DFT results

crystal  symmetry  system  functional  remark  result  measured
monoclinic Al3 As1 P2  No. 8  -  DFT-PBEsol  -  hole mass (harmonic mean over directions) 0.332 m_e; shear modulus (Hill average) 43.59 GPa; Young's modulus (Hill average) 111.0 GPa; Poisson's ratio (Hill average) 0.274; Vickers hardness (empirical estimate) 6.582 GPa  -
monoclinic Zn  No. 12  -  DFT-r2SCAN  -  volume 14.5 Å³ per atom  Zn (P63/mmc): volume 15.21 Å³/atom (diffraction)
tetragonal Hg1 Te1  No. 136  under biaxial strain of +1.5% in the (001) plane  Stillinger-Weber (force field)  -  energy relative to the unstrained cell 2.416 meV/atom; mean in-plane stress, positive in tension 0.709 GPa  -
orthorhombic K1 La1 Pb1 Se1 Te2  No. 63  -  DFT-r2SCAN  doubtful  mean electronic relative permittivity 6.851; long-wavelength refractive index (mean over directions) 2.618  -
monoclinic Fe1 Ni2 S4  No. 12  -  DFT-r2SCAN  doubtful  mean distance from the S site to its first shell of neighbours 2.365 Å  -
orthorhombic Mo1 Rh1 V6  No. 65  -  DFT (LDA)  -  density of states within about 0.2 eV of the Fermi level 0.758 states/eV per atom  -
orthorhombic Mo1 Si8 W2 Zr1  No. 47  -  DFT (LDA)  -  density of states within about 0.4 eV of the Fermi level 0.235 states/eV per atom  -
cubic Cr1 Fe1 Ta2  No. 225  under biaxial strain of +3% in the (001) plane  DFT-HSE06  -  volume 14.9 Å³ per atom  -
CuAl4Si  R-3m  on the lattice of PtAl4Si  DFT-PBEsol  -  resistivity times mean free path, ρλ (along c) 17.64 10⁻¹⁶ Ω m²  -
Föppl-structure LiO  -  under biaxial strain of -0.8% in the (10-10) plane  DFT-r2SCAN  -  lattice constant c 7.520 Å; density 2.438 g/cm³; mean distance to the nearest neighbour 1.777 Å; shortest distance from Li to its first shell of neighbours 1.943 Å; longest distance from Li to its first shell of neighbours 2.128 Å; strain normal to the (10-10) plane 0.336 %  unstrained LiO (P63/mmc): density 2.31 g/cm³; unstrained LiO (hexagonal, P63/mmc): c = 7.71 Å
monoclinic Ba1 O18 Pb2 V6  No. 5  +3% shear deformation between [001] and [010]  DFT-r2SCAN  without LO-TO splitting  highest zone-center phonon 984 cm⁻¹  -
orthorhombic B4 Nb1 Ta2 Zr1  No. 25  -  PBEsol+DMFT  -  largest lasting moment of a d shell in the paramagnet 0.039 μB; largest instantaneous moment of a d shell 1.681 μB; mass enhancement of the quasiparticles 1.020  -
L12 MgAl₃  -  -  SCAN  -  volume 17.3 Å³ per atom  -
tetragonal Cd1 P2 Si1  No. 122  -  MS-B86bl  -  volume 21.5 Å³ per atom  -
cubic Ga1 Pd2 Y1  No. 225  -  HISS  -  density of states within about 0.2 eV of the Fermi level 0.397 states/eV per atom; mean Fermi velocity 8.613 10⁵ m/s; elastic constant C11 145.2 GPa; elastic constant C12 100.3 GPa; elastic constant C44 -27.36 GPa  -
fct CoPt  -  -  DFT-HSE06  doubtful: the cell isn't fully relaxed  volume 14.2 Å³ per atom  volume 13.34 Å³/atom (diffraction)
Cs2ThIBr5  Cm  -  DFT-PBEsol  -  formation energy -1.91 eV per atom  -
triclinic S1 Se4 Sn2 Te3 Ti2  No. 1  +2.4% shear deformation between [010] and [001]  DFT-r2SCAN  without LO-TO splitting  highest zone-center phonon 404 cm⁻¹  -
hexagonal Cu5 Sc1  No. 191  -  DFT-HSE06  -  volume 14.2 Å³ per atom  -
rhombohedral As1 I1 Mg1 Sr1  No. 166  -  r2SCAN+D3(BJ)  -  electron effective mass 0.42 electron masses  -
orthorhombic Au1 Ni1 Ru1 V1  No. 47  keeping the VRuPtAu lattice  WC  doubtful  density of states within about 0.2 eV of the Fermi level 0.971 states/eV per atom; mean Fermi velocity 2.394 10⁵ m/s; spin polarisation near the Fermi level 62.21 %; largest spin moment on one atom 1.042 μB  -
orthorhombic Al1 Ba2 Ga1 In2 Zn4  No. 38  -  DFT-PBEsol  -  formation energy -0.29 eV per atom  -
trigonal F6 In1 Na1 Zr1  No. 149  -  r2SCAN+SOC  -  electron effective mass 0.93 electron masses  -
orthorhombic Al2 Cd1 O4  No. 62  -  DD-r2SCANH  -  theoretical smallest direct gap 5.846 eV  -
trigonal S7 Se1 Sn3 Zr1  No. 156  -  r2SCAN+D3(BJ)  without LO-TO splitting  highest zone-center phonon 357 cm⁻¹  -
orthorhombic B1 Pt2  No. 58  -  optB88-vdW  -  density of states within about 0.2 eV of the Fermi level 0.232 states/eV per atom  -
monoclinic Nb1 Se4 Y1  No. 15  -  MACE-MPA-0 (machine-learned potential)  -  lowest optical phonon at the zone centre (negative if imaginary) -26.55 cm⁻¹  -
tetragonal Al1 Ga6 La1 N8  No. 111  -  DFT-PBEsol  -  lowest optical phonon at the zone centre (negative if imaginary) 92.15 cm⁻¹; mean electronic relative permittivity 6.657; mean lattice thermal conductivity at 300 K 19.04 W/(m K); lattice thermal conductivity across the c axis at 300 K 22.56 W/(m K); lattice thermal conductivity along the c axis at 300 K 11.99 W/(m K); mean lattice thermal conductivity at 300 K with a single isotope of each element 19.70 W/(m K)  -
tetragonal Al1 In1 Ni2 Pt2 Ti2  No. 115  uniaxial ε_[001] = +1%, ε_⊥ = 0  DFT-PBEsol  -  density of states within about 0.2 eV of the Fermi level 0.813 states/eV per atom; energy relative to the unstrained cell 0.985 meV/atom; uniaxial stress, positive in tension 2.095 GPa  -
tetragonal Cl1 Na1 O4  No. 121  -  DFT-r2SCAN  -  formation energy -0.66 eV per atom  Cl1 Na1 O4 (Cmcm): formation enthalpy -382.8 kJ/mol, or -0.6612 eV/atom (298 K)
CaO3  Aea2  -  DFT-PBEsol  -  bulk modulus 78 GPa  -
ThCr2Si2-type BaRu₂As₂  -  -  DFT-r2SCAN  -  volume 21.5 Å³ per atom  -